Task: estimate the SevenNet-0+D3(BJ) (machine-learned potential) result for CdSnO2 (P4mm) (at 0.5 GPa).
Answer: atomic volume 15.4 Å3/atom

In experiments on unstrained InCuO2 (R-3m), the volume is 13.60 Å³/atom (diffraction).
Task: estimate the DFT (PBEsol) result for 2H-InCuO2 (-1.6% biaxial strain in the (11-20) plane).
Answer: atomic volume 13.5 Å3/atom

Task: estimate the PET-OMAD-S (machine-learned potential) result for trigonal Ta5NbHf4Si6 (P3).
Answer: atomic volume 16.6 Å3/atom

Q: What does MACE-MPA-0 (machine-learned potential) give for tetragonal Pb4As (I4/mmm)?
A: The atomic volume is 29.8 Å3/atom.

As measured, HInO2 (Pmn21) has a volume of 9.80 Å³/atom (diffraction).
Q: What does MACE-MPA-0 (machine-learned potential) give for orthorhombic HInO2 (Pmn21)?
A: The atomic volume is 10.4 Å3/atom.

Q: What does MACE-MPA-0 (machine-learned potential) give for monoclinic InGa2BN4 (Cm)?
A: The atomic volume is 11.0 Å3/atom.

When MgI2 (P-3m1) is measured, the volume is 34.18 Å³/atom (150 K, diffraction).
Task: estimate the PBE+D3(BJ) result for CdI2-type MgI2 (P-3m1).
Answer: atomic volume 33.5 Å3/atom

As measured, GaP (F-43m) has a volume of 20.24 Å³/atom (diffraction).
Task: estimate the MS2 result for wurtzite GaP (P63mc).
Answer: atomic volume 20.7 Å3/atom

Measurements on Se (P21/c) find a volume of 29.81 Å³/atom (299 K, diffraction).
Task: estimate the SCAN result for cubic Se (Pm-3m).
Answer: atomic volume 22.1 Å3/atom

Task: estimate the DFT-LDA result for trigonal Sn2S2SeTe (P3m1).
Answer: atomic volume 24.8 Å3/atom

In the lab, unstrained SiO2 (P3121) shows a volume of 12.58 Å³/atom (diffraction).
Q: What does BKS (force field) give for quartz (SiO2) (P3121) (+1% biaxial strain in the (11-20) plane)?
A: The atomic volume is 12.9 Å3/atom.

Experimentally, NiSi2 (Fm-3m) has a volume of 13.17 Å³/atom (diffraction).
Q: What does DFT (PBEsol) give for tetragonal NiSi2 (I4/mmm)?
A: The atomic volume is 12.5 Å3/atom.

Q: What does GFN1-xTB (tight binding) give for zinc blende SiGe?
A: The atomic volume is 23.1 Å3/atom.

Task: estimate the PET-MAD-S 1.6 (machine-learned potential) result for trigonal Ge5Si (P3m1) (+2% biaxial strain in the (0001) plane).
Answer: atomic volume 23.1 Å3/atom

When SrSi2 (I41/amd) is measured, the volume is 22.63 Å³/atom (diffraction).
Q: What does DFT (PBEsol) give for beta-SrSi2 (I41/amd)?
A: The atomic volume is 22.1 Å3/atom.

Task: estimate the DFT (PBEsol) result for rhombohedral Na6CSe (R-3m).
Answer: atomic volume 26.8 Å3/atom

Task: estimate the PBE+D3(BJ) result for rhombohedral InBSb2 (R3).
Answer: atomic volume 24.3 Å3/atom

Q: What does EAM (force field) give for monoclinic W4Ta (C2/m)?
A: The atomic volume is 16.2 Å3/atom.

Q: What does CHGNet 0.3.0 (machine-learned potential) give for tetragonal Fe4Mn (I4/mmm)?
A: The atomic volume is 10.7 Å3/atom.

Q: What does PET-OMAD-S (machine-learned potential) give for orthorhombic Ti2Hf2CN3 (Pmm2) (-1.5% biaxial strain in the (010) plane)?
A: The atomic volume is 10.3 Å3/atom.

Task: estimate the DFT-LDA result for trigonal Hg3S2Se (P3m1) (at 4 GPa).
Answer: atomic volume 24.4 Å3/atom

Q: What does GFN1-xTB (tight binding) give for WMo3S7Te (P3m1) (-1% biaxial strain in the (0001) plane)?
A: The atomic volume is 17.4 Å3/atom.

Task: estimate the GFN1-xTB (tight binding) result for orthorhombic In3P2As (C222).
Answer: atomic volume 27.0 Å3/atom

Task: estimate the GFN1-xTB (tight binding) result for monoclinic AlGa2InP4 (Pm) (+2% uniaxial strain along [001]).
Answer: atomic volume 23.1 Å3/atom

Task: estimate the DFT (PBEsol) result for PdNiAuZn (P4222).
Answer: atomic volume 13.7 Å3/atom

Task: estimate the DFT (PBEsol) result for VGe3 (Pm-3n).
Answer: atomic volume 15.7 Å3/atom

Q: What does PET-OMAD-S (machine-learned potential) give for WMoSi2C4 (P3m1) (+0.5% biaxial strain in the (0001) plane)?
A: The atomic volume is 11.5 Å3/atom.

Task: estimate the MACE-MPA-0 (machine-learned potential) result for cubic PbRbBr3 (at 2 GPa).
Answer: atomic volume 39.5 Å3/atom

Experimentally, CuTe (Pmmn) has a volume of 21.37 Å³/atom (diffraction).
Q: What does DFT-LDA give for hexagonal CuTe (P63mc)?
A: The atomic volume is 24.1 Å3/atom.

Task: estimate the EAM (force field) result for L10 NiCu (P4/mmm).
Answer: atomic volume 11.6 Å3/atom

Experimentally, NbPO5 (P4/n) has a volume of 11.97 Å³/atom (diffraction).
Q: What does WC give for monoclinic NbPO5 (C2/c)?
A: The atomic volume is 12.8 Å3/atom.

Q: What does PET-MAD-S 1.6 (machine-learned potential) give for Ag2In2SeTe3 (P1)?
A: The atomic volume is 32.4 Å3/atom.